Computed values

DFT (r2SCAN) run on Bi5Sr2Tl3 (Cmmm, #65) finished: formation energy = -0.40 eV/atom
DFT (r2SCAN) run on mohite (Cu2S3Sn) finished: volume = 20.0 Å³/atom [experiment: volume = 20.11 Å³/atom (diffraction)]
DFT (r2SCAN) run on AgPt3O6 (Cmmm) (remark: the magnetic order is undecided) finished: largest atomic moment = 0.24 μB, magnetisation = 0.07 T, size of the spin polarisation at Fermi level = 31 %, lead of parallel spins over the best other order = 0.0 meV per magnetic atom
r²SCAN+rVV10 run on K2MgSn (P63/mmc) finished: density = 2.58 g/cm³, cohesive energy = 2.02 eV/atom
DFT (r2SCAN) run on In2Pt3 (R-3m, #166) finished: calculated band gap = 0.00 eV [experiment: In2Pt3 (P63/mmc): band gap = 0 eV (a metal, no gap)]
r²SCAN+rVV10 run on I2La (F-43m, #216) (remark: the magnetic order is undecided) finished: largest atomic moment = 0.18 μB, magnetisation = 0.04 T, size of the spin polarisation at Fermi level = 39 %, lead of parallel spins over the best other order = 7 meV per magnetic atom
hybrid DFT (HSE06) run on CF2Y2 (R-3m, #166) finished: calculated band gap = 1.76 eV
r²SCAN0 run on AlF5Zn (Immm, #71) finished: magnetic moment = 0.00 μB/atom
r²SCAN+rVV10 run on AsCuFeO5 (C2/c, #15) finished: formation energy = -1.29 eV/atom
r²SCAN+rVV10 run on Li2C8(CO3) (P-6) finished: magnetic moment = 0.00 μB/atom
hybrid DFT (HSE06) run on O3Pt2Tl (R-3m, #166) finished: calculated least direct gap = 2.10 eV
r²SCAN+rVV10 run on Bi2Mg6NP (Fm-3m, #225) finished: density = 5.11 g/cm³, energy above competing phases = 26 meV/atom, cohesive energy = 3.02 eV/atom
r²SCAN+rVV10 run on HgN4P2 (Ama2, #40) finished: density = 6.66 g/cm³, energy above competing phases = 79 meV/atom, cohesive energy = 4.14 eV/atom
hybrid DFT (HSE06) run on F6Mg2Sn (C2, #5) finished: magnetic moment = 0.00 μB/atom
DFT (r2SCAN) run on SbV (Cmcm, #63) finished: density = 6.82 g/cm³, energy above competing phases = -36 meV/atom, cohesive energy = 3.88 eV/atom, states at Fermi level = 0.18 per eV per atom
DFT-PBE run on ErMoB3 (P21/m) finished: formation energy = -0.58 eV/atom